Computed values

With HSE06, we obtain for monoclinic Ba$_3$SrHf$_2$Se$_8$ (space group Pm) a cell volume per atom of 33 Å^3/atom.

With PBEsol, we obtain for tetragonal U$_2$Pd$_2$In (space group P4/mbm) a cell volume per atom of 21 Å^3/atom.

Calculations on monoclinic HgZn$_2$SSe$_2$ (space group Cm) with Stillinger-Weber (force field) yield a cell volume per atom of 23 Å^3/atom.

With PBEsol, we obtain for monoclinic InGa$_2$BAs$_4$ (space group Cm) a cell volume per atom of 22 Å^3/atom.

Calculations on orthorhombic In$_2$NAs (space group Pmc2$_1$) with r2SCAN yield a cell volume per atom of 21 Å^3/atom.

Experiment gives KTaO3 (Pm-3m) a volume of 12.69 Å³/atom (298 K, diffraction). With MACE-MPA-0+D3(BJ) (machine-learned potential), we obtain for monoclinic potassium tantalate (space group C2/c) a cell volume per atom of 16 Å^3/atom.

In experiments on KZnP (P63/mmc), the volume is 24.48 Å³/atom (diffraction). With HSE06, we obtain for hexagonal KZnP (space group P6$_3$/mmc) a cell volume per atom of 25 Å^3/atom.

With PET-OMat-S+D3(BJ) (machine-learned potential), we obtain for Sb6SeTe8 (space group C2/m) a cell volume per atom of 31 Å^3/atom.

Calculations on monoclinic Pb$_3$GeSn$_8$S$_8$Te$_2$Se$_2$ (space group Cm) with r2SCAN yield a cell volume per atom of 29 Å^3/atom.

With r2SCAN, we obtain for tetragonal W$_5$Mo (space group P4/mmm) a cell volume per atom of 16 Å^3/atom.

Calculations on Cs3RbLi4Si2O8 (space group P1) with PBEsol yield a cell volume per atom of 15 Å^3/atom.

With PBEsol, we obtain for Ag2PbBr4 (space group C2/m) a cell volume per atom of 30 Å^3/atom.

Calculations on monoclinic CdBe$_2$Se$_2$S (space group Cc) with PET-OMAD-S (machine-learned potential) yield a cell volume per atom of 19 Å^3/atom.

With rev-vdW-DF2, we obtain for rhombohedral Hf$_2$VSe$_6$ (space group R$\bar{3}$) a cell volume per atom of 23 Å^3/atom.

With HSE12s, we obtain for Ba2CaLaTe4 (space group P2/m) a cell volume per atom of 38 Å^3/atom.

With PBEsol, we obtain for triclinic Y$_2$Ag$_2$S$_2$TeSe (space group P1) a cell volume per atom of 23 Å^3/atom.

Calculations on Ca3La2 (space group R-3m) with r2SCAN yield a cell volume per atom of 41 Å^3/atom.

Calculations on trigonal La$_3$BiSe$_2$ (space group P$\bar{3}$m1) with r2SCAN yield a cell volume per atom of 31 Å^3/atom.

With PBEsol, we obtain for orthorhombic Ti$_3$MoGa$_2$ (space group Cmmm) a cell volume per atom of 15 Å^3/atom.

Calculations on tetragonal Hf$_3$Ru$_2$Ga (space group P4/mmm) with PBEsol yield a cell volume per atom of 17 Å^3/atom.

In experiments on TaPd3 (I4/mmm), the volume is 15.01 Å³/atom (diffraction). Calculations on TaPd3 (space group P63/mmc) with PET-OMat-S (machine-learned potential) yield a cell volume per atom of 16 Å^3/atom.

With PBEsol, we obtain for RuBiAs (space group P21/c) a cell volume per atom of 21 Å^3/atom.

With LDA, we obtain for tetragonal Tl$_3$GaS$_4$ (space group I422) a cell volume per atom of 23 Å^3/atom.

Calculations on monoclinic Ba$_2$Cu$_2$Cr$_2$Te$_5$S (space group Pm) with PBEsol yield a cell volume per atom of 26 Å^3/atom.

Calculations on rhombohedral Pb$_3$SnS$_3$Se (space group R3m) with HSE06 yield a cell volume per atom of 27 Å^3/atom.

Calculations on tetragonal Ti$_3$Nb$_2$Ru$_5$ (space group P4/mmm) with PET-OMat-S (machine-learned potential) yield a cell volume per atom of 15 Å^3/atom.

Calculations on orthorhombic LaIr$_2$Al$_3$ (space group Cmcm) with r2SCAN yield a cell volume per atom of 18 Å^3/atom.

Calculations on orthorhombic HfW$_2$TiO$_8$ (space group Immm) with r2SCAN yield a cell volume per atom of 11 Å^3/atom.

Calculations on SrRuFeGe2 (space group I-4m2) with PBEsol yield a cell volume per atom of 18 Å^3/atom.

Calculations on monoclinic Sn$_6$S$_5$ (space group C2/m) with PET-OMAD-S (machine-learned potential) yield a cell volume per atom of 24 Å^3/atom.

With HSE06, we obtain for RaAgPoF (space group P4/nmm) a cell volume per atom of 28 Å^3/atom.

Experimentally, TaN (P-6m2) has a volume of 10.78 Å³/atom (diffraction). Calculations on theta-tantalum nitride (space group P$\bar{6}$m2) with LDA yield a cell volume per atom of 10 Å^3/atom.